| Compound | Space group | System | Method | Calculated minimum direct band gap [eV] | expt. |
|---|---|---|---|---|---|
| BaIn2O4 | P21/m | +1.6% biaxial strain in the (100) plane | HSE | 3.637 | unstrained BaIn2O4 (monoclinic, P21/c): band gap = 2.8 eV (powder, diffuse reflectance) |
| PtNiCs4Se4 | Cm, monoclinic | - | HSE | 2.413 | - |